DFT results

At the EV93 level, cubic CmO2 (#225) ((111) in-plane biaxial strain of -1.5%) shows a net moment of 2.00 μB per atom.
As measured, C10H6S2 (P-1) has a volume of 11.80 Å³/atom (298 K, diffraction). At the rVV10 level, triclinic C10H6S2 (#2) shows a volume of 11.1 Å³ per atom.
At the HISS level, MgCrSi4O10 (P4/ncc) shows a largest spin moment on one atom of 3.329 μB.
At the DFT (PBEsol) level, tetragonal BaCdBiCl (#129) shows an energy of formation of -1.26 eV per atom.
According to HSE06 hybrid DFT, tetragonal AgCuHgSnTe4 (#82) ([100] axis strained by +3%, remaining dimensions unchanged) has a calculated smallest direct gap of 0.158 eV.
According to DFT (PBEsol), SmNiSi (I41md) has a density of 7.075 g/cm³, a mean distance to the nearest neighbour of 2.530 Å, a lattice constant a of 4.048 Å, a lattice constant c of 13.59 Å and a mean distance from the Sm site to its 12 nearest neighbours of 3.064 Å.
At the r2SCAN meta-GGA level, hexagonal LuIrAl (#189) ((0001) in-plane biaxial strain of -1.2%) (remark: without LO-TO splitting) shows a top optical phonon of 329 cm⁻¹.
At the r2SCAN meta-GGA level, cubic CrIr3 (#221) shows a calculated band gap of 0.00 eV.
At the HSE06 hybrid DFT level, rhombohedral TaCoSi (#166) shows a calculated smallest direct gap of 0.698 eV, a hole mass (harmonic mean over directions) of 0.641 m_e, a shear modulus (Hill average) of 107.7 GPa, a Young's modulus (Hill average) of 274.1 GPa, an elastic constant C11 of 329.3 GPa and an elastic constant C12 of 130.0 GPa.
At the HSE06 hybrid DFT level, tetragonal Lu2MoO6 (#121) shows a calculated band gap of 5.05 eV.
According to PBEsol+SOC, tetragonal Al7AsSb6 (#119) (remark: doubtful: it includes the strain energy of another functional's geometry) has an energy of formation of -0.14 eV per atom.
According to HSE06 hybrid DFT, cubic TaRhNi4 (#216) has a volume of 11.8 Å³ per atom.
At the optB88-vdW level, monoclinic Ag2AuGaF6 (#12) shows a calculated band gap of 1.05 eV.
According to MACE-MPA-0 (machine-learned potential), Ag2CoAl3 (P3m1) has a shear modulus (Hill average) of 33.16 GPa, a Young's modulus (Hill average) of 89.10 GPa, an elastic constant C11 of 143.5 GPa, an elastic constant C12 of 77.02 GPa, an elastic constant C13 of 64.04 GPa and an elastic constant C33 of 156.5 GPa.
According to TM, tetragonal CsCd4Bi3 (#123) has a density of states within about 0.2 eV of the Fermi level of 0.146 states/eV per atom.
According to CHGNet 0.3.0 (machine-learned potential), tetragonal MoZrTi2O8 (#89) has a bulk modulus of 237 GPa.